Computed values

With vdW-DF3-opt2, we obtain for Pb2Bi2Te5 in P-3m1 a ΔE_f of -0.29 eV atom⁻¹. In experiments on it, the formation enthalpy is -225 kJ/mol.

With DFT (r2SCAN), we obtain for Ru3Rh5 in Pmm2 a ΔE_f of 0.01 eV atom⁻¹.

Calculations on Ag₁₃Zn₂ in P-1 with r2SCAN+rVV10 yield a ΔE_f of 0.04 eV atom⁻¹.

Calculations on Ti₆Ga₂C in P-3m1 with DFT (r2SCAN) yield a ΔE_f of -0.53 eV atom⁻¹.

With DFT (r2SCAN), we obtain for Mo₂Ga₂C in P6₃/mmc a ΔE_f of -0.15 eV atom⁻¹.

With HSEsol, we obtain for ordered AgIn₀.₉₃₇₅Ga₀.₀₆₂₅SeS in C2 a ΔE_f of -0.54 eV atom⁻¹.

With DFT (r2SCAN), we obtain for Mn₂Al₁₃ in P-1 a ΔE_f of -0.06 eV atom⁻¹.

With DFT (r2SCAN), we obtain for Ta₂₄Al₁₆SiN₈ in R3 (nonmagnetic calculation) a ΔE_f of -0.61 eV atom⁻¹.

With DFT (r2SCAN), we obtain for KBa3Pt8 in R3m a ΔE_f of -0.76 eV atom⁻¹.

Calculations on Zr₄MoNi in F-43m with DFT (r2SCAN) yield a ΔE_f of -0.19 eV atom⁻¹.

Calculations on Bi2AlS4Cl in P21/m with HSE06+D3 yield a ΔE_f of -0.73 eV atom⁻¹.

Calculations on Lu₁₂Ta₃MoO₂₈ in P1 with DFT (r2SCAN) yield a ΔE_f of -3.58 eV atom⁻¹.

Calculations on Bi₈VSi₇O₂₈ in P1 with DFT (r2SCAN) yield a ΔE_f of -2.22 eV atom⁻¹.

With DFT (r2SCAN), we obtain for Hf₂TcRh in P4/mmm a ΔE_f of -0.84 eV atom⁻¹.

With DFT (r2SCAN), we obtain for ZrNiAs in Pnma a ΔE_f of -0.96 eV atom⁻¹.

Calculations on ErMgNi in P-62m with DFT (r2SCAN) yield a ΔE_f of -0.28 eV atom⁻¹.

Calculations on CuHgInTe₃ in I-42d with hybrid DFT (HSE06) yield a ΔE_f of -0.38 eV atom⁻¹.

With r2SCAN+rVV10, we obtain for CsYHgTe₃ in Cmcm a ΔE_f of -1.20 eV atom⁻¹.

With DFT (r2SCAN), we obtain for HgIn₄P₄S in R3m a ΔE_f of -0.36 eV atom⁻¹.

Calculations on NbAs in I4₁md with DFT (r2SCAN) yield a ΔE_f of -0.80 eV atom⁻¹.

With DFT (r2SCAN), we obtain for Ti5Rh6Cu in Immm a ΔE_f of -0.76 eV atom⁻¹.

Calculations on MgAl₂Po₄ in P-3m1 with r2SCAN+rVV10 yield a ΔE_f of -0.38 eV atom⁻¹.

Calculations on ZrNiSn half-Heusler with DFT (r2SCAN) yield a ΔE_f of -0.75 eV atom⁻¹.

Calculations on Mg₂CdS₃ in Cmc2₁ with DFT (r2SCAN) yield a ΔE_f of -1.37 eV atom⁻¹.

With DFT (r2SCAN), we obtain for Mg₆SnO₈ in Fm-3m a ΔE_f of -2.69 eV atom⁻¹.

With DFT (r2SCAN), we obtain for Sn₈Ge₁₅ReO₄₈ in P1 a ΔE_f of -1.71 eV atom⁻¹.

With r2SCAN+U, we obtain for Ba₃Ti₃O₈ in P-1 a ΔE_f of -3.24 eV atom⁻¹.

With DFT (r2SCAN), we obtain for Ca₃N₂ in C2/m a ΔE_f of -0.92 eV atom⁻¹. In experiments on Ca3N2 (Ia-3), the formation enthalpy is -439 kJ/mol (by oxide melt drop solution calorimetry).

Calculations on CuZn₂AlS₄ in I-4 with DFT (r2SCAN) yield a ΔE_f of -0.98 eV atom⁻¹.

With r2SCAN+rVV10, we obtain for PrAuTe₂ in Pbcm a ΔE_f of -1.11 eV atom⁻¹.

With r2SCAN+rVV10, we obtain for oP10-CrB₄ a ΔE_f of -0.28 eV atom⁻¹.

With DFT (r2SCAN), we obtain for Ti₅Al₂CN₂ in R3m a ΔE_f of -1.24 eV atom⁻¹.